Calculated properties

Within DFT (LDA), molybdenum rhenium telluride (MoReTe$_4$) (P$\bar{6}$m2, no. 187) is found to have a near-Fermi-level density of states (DOS, window half-width ≈ 0.2 eV) of 0.648 states/eV per atom and a maximum local spin moment of 0.000 Bohr magnetons.
Within DFT-PBEsol, tungsten molybdenum oxide (WMoO$_5$) (Amm2, no. 38) ((001) plane strained biaxially by +3.6%) is found to have a near-Fermi-level density of states (DOS, window half-width ≈ 0.2 eV) of 0.495 states/eV per atom, a strain energy of 50.69 meV/atom and a mean in-plane stress σ$_∥$ (positive = tensile) of 15.84 GPa.
SnSi$_3$C$_4$ (P$\bar{4}$3m, no. 215) ((111) plane strained biaxially by +1%) was studied in DFT-PBEsol, where its theoretical smallest direct gap equals 1.687 eV.
SnSi$_2$Ge$_3$ (P3m1, no. 156) was studied in DFT-PBE, where its near-Fermi-level density of states (DOS, window half-width ≈ 0.2 eV) equals 0.048 states/eV per atom.
Within DFT-PBE, In$_2$Al$_4$N$_5$Sb (P3m1, no. 156) is found to have a near-Fermi-level density of states (DOS, window half-width ≈ 0.4 eV) of 0.113 states/eV per atom.
Within SevenNet-0 (machine-learned potential), 2H-ZnS (starting from the wurtzite structure) is found to have an average volume per atom of 20.3 Å³ per atom. Experiment gives it a volume of 19.81 Å³/atom (diffraction).
Within DFT-PBE, Ca$_4$Al$_2$TaNbO$_{12}$ (I4/mmm, no. 139) is found to have a ΔE$_f$ of -2.94 eV atom⁻¹.
Within DFT-PBE, La3TaO7 (Cmmm) (+0.5% biaxial strain in the (001) plane) is found to have an average volume per atom of 15.7 Å³ per atom.
SrAuBi intermetallic (P6$_3$/mmc, no. 194) ((10$\bar{1}$0) plane strained biaxially by +1%) was studied in DFT-PBE, where its lowest q = 0 optical phonon frequency ν$_{opt}$ (minus sign if imaginary) equals -25.02 cm⁻¹.
A freestanding sheet of CrBi$_2$S$_2$Te$_2$ was studied in PW91, where its net magnetic moment μ equals 0.57 μB/atom.
Within LDA (VWN), WReS$_2$Se$_2$ (P$\bar{6}$m2, no. 187) is found to have a near-Fermi-level density of states (DOS, window half-width ≈ 0.2 eV) of 0.373 states/eV per atom.
Within DFT-PBE, BaSrZrTiO6 (Pmmm) (at 2 GPa) is found to have an average volume per atom of 13.6 Å³ per atom.
CdGeAs$_2$ (Aem2, no. 39) was studied in PET-MAD-S 1.6 (machine-learned potential), where its ΔE$_f$ equals -0.11 eV atom⁻¹. Experiment gives CdGeAs2 (I-42d) a formation enthalpy of -64.8 kJ/mol.
Nb (Im-3m) (at 15 GPa) was studied in DFT-PBE, where its average volume per atom equals 16.7 Å³ per atom. As measured, Nb (Im-3m) at ambient pressure has a volume of 18.56 Å³/atom (diffraction).
zirconium titanium nitride (Zr$_2$TiN$_3$) (C2/m, no. 12) was studied in DFT-PBE, where its a-axis lattice constant equals 16.49 Å, its b-axis length equals 3.179 Å, its c-axis length equals 5.498 Å, its mass density equals 6.651 g cm⁻³, its mean distance to the closest neighbouring atom equals 2.214 Å and its cell angle beta (conventional cell) equals 109.3 degrees.
Within DFT (LDA), Cr3NiO6 (R3) (remark: not the ground state) is found to have a maximum local spin moment of 2.624 Bohr magnetons.
Within DFT-PBE, NiAs-type SnCu (P63/mmc) (-4.5% uniaxial strain along [0001]) (remark: without LO-TO splitting) is found to have a highest Γ-point phonon frequency of 274 cm⁻¹.
Within GLLB-SC, ilmenite-type ZnSnO$_3$ (R$\bar{3}$, no. 148) ((0001) plane strained biaxially by +2%) (remark: doubtful) is found to have a directionally averaged hole effective mass (harmonic mean) of 4.419 m_0.
Within vdW-DF-cx, Pt$_3$Cu$_3$Al$_2$ intermetallic (R$\bar{3}$m, no. 166) is found to have a theoretical band gap of 0.00 eV.
Within EAM (force field), B2 NiAl ([001] axis strained by +3.6%, remaining dimensions unchanged) is found to have a strain energy of 7.868 meV/atom and a uniaxial stress (tension positive) of 5.957 GPa.
tetragonal SrRuO$_3$ (I4/mcm, no. 140) (+1% [110] uniaxial strain) was studied in DFT (LDA), where its net magnetic moment μ equals 0.29 μB/atom. When SrRuO3 (Pnma) is measured, the net moment is 0.324 μB/atom (roughly, extrapolated to 0 K, by SQUID magnetometry, on a single crystal).
Within PET-OMat-S (machine-learned potential), Co$_5$Ni$_3$Si$_2$Ge$_2$ (Pmm2, no. 25) is found to have an average volume per atom of 11.2 Å³ per atom.
Ga$_2$AlBAs$_4$ (Pm, no. 6) (-0.75% [100] uniaxial strain) was studied in DFT-PBE, where its average volume per atom equals 21.0 Å³ per atom.
copper tin oxide (CuSn$_5$O$_6$) (P4mm, no. 99) was studied in rev-vdW-DF2, where its a-axis lattice constant equals 3.842 Å, its c-axis length equals 13.93 Å, its mass density equals 6.085 g cm⁻³, its mean distance to the closest neighbouring atom equals 2.171 Å, its minimum first-shell coordination distance d$_{min}$ of O equals 1.954 Å and its maximum first-shell bond length around oxygen equals 2.262 Å.